| compound | space group | case | method | remark | result | lab value |
|---|---|---|---|---|---|---|
| cubic Co3AgC | Pm-3m | - | PBEsol | - | net magnetization 0.45 μB/atom | - |
| rhombohedral KCe2FeO6 | R-3 | - | PBEsol | doubtful | largest on-site spin moment 3.628 μ_B | - |
| monoclinic CdBeSe2 | Cm | - | HSE12s | - | calculated minimum direct band gap 2.565 eV | - |
| tetragonal BeSiSb2 | I-42d | - | LDA | - | effective mass of electrons 0.30 m_0 | - |
| NaCaP | F-43m | - | HSE06 | doubtful | hole conductivity effective mass (directional harmonic mean) 2.748 m_0 | - |
| orthorhombic TaVC2 | Pmmn | - | PBEsol | - | bulk elastic modulus 325 GPa | - |
| tetragonal Ca2AlBiO6 | I4/m | - | AK13 | doubtful | hole conductivity effective mass (directional harmonic mean) 1.927 m_0 | - |
| tetragonal NiAgIn4 | P4/mmm | - | AM05 | - | mean atomic volume 21.2 A^3/atom | - |
| tetragonal ZnGa2GeN4 | I-42m | - | AK13 | - | calculated E_gap 2.38 eV | ZnGa2GeN4 (alloy, P63mc): band gap 3.02 eV |
| hexagonal NbCuB | P-62m | - | PBEsol | - | mean atomic volume 11.2 A^3/atom | - |
| tetragonal La2AsTe | P4/mmm | in the unit cell of La2AsSe | AM05 | without LO-TO splitting | top zone-centre optical mode 211 cm-1 | - |
| orthorhombic InAl2NAs2 | Imm2 | -0.75% (100) biaxial strain | r²SCAN | - | mean atomic volume 19.5 A^3/atom | - |
| monoclinic Bi4SSe5 | C2/m | - | r²SCAN+D3(BJ) | - | hole conductivity effective mass (directional harmonic mean) 0.614 m_0 | - |
| tetragonal In2AlN3 | I-4m2 | +0.75% (001) biaxial strain | GW (G0W0 from r²SCAN) | - | calculated E_gap 1.41 eV | - |
| Cs3RbNa2P2 | P3m1 | - | PET-OMAD-S (machine-learned potential) | - | frequency of the lowest Γ-point optical mode (negative values denote imaginary frequencies) 41.44 cm-1 | - |
| orthorhombic La2InGa3Al4 | Amm2 | uniaxial [001] strain of -1.6% | PBEsol | without LO-TO splitting | top zone-centre optical mode 296 cm-1 | - |